Compound	Symmetry	System	Theory	Remark	Compression modulus [GPa]	measured
V5ReFe4	P4/mmm, no. 123	-	rVV10	-	216	-
GaAlSb2	Cm	-	MACE-MPA-0 (machine-learned potential)	-	43	-
Lu2Re2C3	C2/m, no. 12	-	SevenNet-l3i5 (machine-learned potential)	-	162	-
BeMg2SSe2	Imm2, no. 44	-	PET-OMAD-S (machine-learned potential)	-	58	-
Co8Li3ZnGe4	I4/mmm, no. 139	-	MACE-MPA-0 (machine-learned potential)	-	117	-
Mn5Ni7	Cmmm, no. 65	-	MACE-MPA-0 (machine-learned potential)	-	111	-
V2MoCrN4	P-6m2, no. 187	-	MACE-MPA-0 (machine-learned potential)	-	281	-
InAl5NAs5	Pmm2	-	DFT (PBEsol)	-	80	-
Mg4Sn3GeP8	P1, no. 1	-	PET-MAD-S 1.6 (machine-learned potential)	-	60	-
MgSnSi2O7	C2, no. 5	-	SevenNet-0 (machine-learned potential)	-	142	-
ZrRuFeGe	F-43m, no. 216	-	DFT (PBEsol)	-	216	-
manganese(III) fluoride (MnF3)	Pm-3m, no. 221	-	DFT (PBEsol)	-	116	-
Sc2Bi2Sb2Te9	Cm, no. 8	-	PET-MAD-S 1.6+D3(BJ) (machine-learned potential)	-	27	-
C22H12Te4	P-1, no. 2	-	rVV10	-	13	-
TaIr2	Fd-3m, no. 227	keeping the TaCo2 lattice	DFT (PBEsol)	-	886	-
Sn2N2BrI	Pmm2, no. 25	-	r²SCAN+D3(BJ)	-	41	-
GdWO4	Cmmm	-	MACE-MPA-0 (machine-learned potential)	-	158	-
La3Pd4Zn4	Immm, no. 71	-	SevenNet-0 (machine-learned potential)	-	77	-
GaInS2	R-3m, no. 166	-	r2SCAN meta-GGA	-	59	-
hexachlorobenzene (C6Cl6)	P2_1/c, no. 14	-	r²SCAN+D3(BJ)	-	11	bulk modulus 8.4 GPa (experimental value quoted from Vaidya and Kennedy 1971)
MnFe5Co6	Cmmm, no. 65	-	SevenNet-0 (machine-learned potential)	doubtful: it relaxed to a cell whose proportions differ from the given one's by over 8%	112	-
Co2Pt3Ni3	Cm, no. 8	-	PET-OMat-S (machine-learned potential)	-	212	-
PdNi5	C2/m, no. 12	-	EAM (force field)	-	166	-
Ga2Al2NSb3	C2	-	MACE-MPA-0 (machine-learned potential)	-	66	-